Calculated properties

## Mn4VW in P-3m1, trigonal
DFT-PBEsol results
remark: without LO-TO splitting
maximum zone-center phonon frequency (no LO-TO splitting): 354 1/cm

## PdZn2 in C2/m, monoclinic
MACE-MPA-0 (machine-learned potential) results
frequency of the lowest Γ-point optical mode (negative values denote imaginary frequencies): 72.47 1/cm

## NpNi2Ge2 in I4/mmm
DFT-PBEsol results
remark: not the ground state; doubtful
ΔE_f: -0.3 eV atom⁻¹

## Sr2Pb3O8 in C2/m
MACE-MPA-0 (machine-learned potential) results
frequency of the lowest Γ-point optical mode (negative values denote imaginary frequencies): 67.90 1/cm

## Fr2CuCl5 in P4/mmm, -1.5% biaxial strain in the (001) plane
hybrid DFT (HSE06) results
remark: doubtful: the k-mesh, or the interpolation on it, may be too coarse
net spin moment: 0.1 μ_B/atom

## AlGaTi4 in Cmmm, orthorhombic
DFT (r2SCAN) results
ΔE_f: -0.3 eV atom⁻¹

## Ca2CdTe3 in Immm
RS-DDH results
computed bandgap: 1.7 eV

## CuMo8 in I4/mmm, tetragonal, ε_[110] = +1%, uniaxial
DFT (r2SCAN) results
DOS within ~0.2 eV of E_F: 0.736 states/eV per atom
energy difference ΔE with respect to the unstrained lattice: 0.955 meV per atom
applied uniaxial stress (σ > 0 for tension): 2.043 GPa

## ClO4Sb2Y in P4/mmm, tetragonal
hybrid DFT (HSE06) results
computed bandgap: 1.6 eV

## BiGeScTe4, two-dimensional structure, +3% equibiaxial in-plane strain
DFT (LDA) results
remark: doubtful
CBM depth below vacuum: 5.2 eV

## Mg2O6ScTa in R3, rhombohedral
DFT (r2SCAN) results
cell volume per atom: 11 Å3/atom

## Al3B2GaN6 in P3m1, trigonal, pressurized to 10 GPa
DFT (r2SCAN) results
lattice parameter a: 2.916 Å
lattice parameter c: 14.29 Å
density ρ: 4.045 g/cm^3
⟨d_NN⟩: 1.705 Å
min. N–1NN distance: 1.502 Å
maximum first-shell N–neighbour separation r_max: 1.920 Å

## AsAuCa in P-62m, hexagonal
PBEsol+D3(BJ) results
ΔE_f: -0.9 eV atom⁻¹

## PbZnTe2 in R3m, +1% biaxial strain in the (0001) plane
r2SCAN+D3(BJ) results
cell volume per atom: 35 Å3/atom

## Ge2Ni2Si2Ti5 in P3m1, trigonal
DFT (r2SCAN) results
cell volume per atom: 15 Å3/atom

## CdKSe4SnTl in I222, orthorhombic
OFR2 results
remark: doubtful
hole eff. mass (directional harmonic avg.): 1.256 mₑ

## InN4ScY2 in Pmmm, orthorhombic
EV93 results
effective mass of electrons: 0.25 mₑ

## C3Hf2NZr2 in R-3m, rhombohedral, lattice parameters set to Zr2Ti2C3N values
DFT-PBEsol results
DOS within ~0.2 eV of E_F: 0.155 states/eV per atom

## TaW7 in P4/mmm, -1% biaxial strain in the (100) plane
GFN1-xTB (tight binding) results
energy difference ΔE with respect to the unstrained lattice: 6.619 meV per atom
mean in-plane stress σ_∥ (positive = tensile): -6.733 GPa

## PtS (platinum(II) sulfide) in P42/m, tetragonal
hybrid DFT (HSE06) results
cell volume per atom: 17 Å3/atom
expt.: PtS (P42/mmc): volume 18.36 Å³/atom (diffraction)

## wurtzite CdS in P63mc, +0.5% uniaxial strain along [1-100]
DFT (r2SCAN) results
hole eff. mass (directional harmonic avg.): 0.469 mₑ
energy difference ΔE with respect to the unstrained lattice: 0.060 meV per atom
applied uniaxial stress (σ > 0 for tension): 0.243 GPa
expt.: unstrained CdS (P63mc): hole mass 0.8 m_e (density-of-states)

## Cl6CsGeSb in P312, trigonal
r2SCAN+D3(BJ) results
computed minimum direct band gap: 3.421 eV

## LiTiPt2 in P4/mmm
DFT-PBEsol results
remark: without LO-TO splitting
maximum zone-center phonon frequency (no LO-TO splitting): 500 1/cm

## CuPt5 in Cmmm, orthorhombic
DFT (r2SCAN) results
density ρ: 19.50 g/cm^3
⟨d_NN⟩: 2.717 Å
lattice parameter a: 3.886 Å
unit-cell parameter b: 11.71 Å
lattice parameter c: 3.891 Å
⟨d_NN⟩ (Cu site, 12-fold coordination): 2.733 Å

## MgPb3Sr2 in Cm, monoclinic
DFT (r2SCAN) results
cell volume per atom: 33 Å3/atom

## Ga2AlB2As5 in R3m, R3m order with 30% unlike pairs
MGGAC results
hole eff. mass (directional harmonic avg.): 0.271 mₑ

## Au3In in Pmmn, orthorhombic
DFT (r2SCAN) results
B_0: 125 GPa

## AsGa2Sb in P-6m2, hexagonal
AM05 results
remark: doubtful: it includes the strain energy of another functional's geometry
ΔE_f: 0.0 eV atom⁻¹

## Nb7Si in I4/mmm
DFT (r2SCAN) results
DOS within ~0.2 eV of E_F: 1.060 states/eV per atom

## Ag2O4Zn in Fd-3m, cubic
DFT-PBEsol results
ΔE_f: -0.3 eV atom⁻¹

## Cr2RuPt in Pmmm
DFT (r2SCAN) results
DOS within ~0.4 eV of E_F: 1.017 states/eV per atom

## Co3Pt2 in P-3m1, trigonal, -0.75% isotropic strain within the (0001) plane
rSCAN results
computed bandgap: 0.0 eV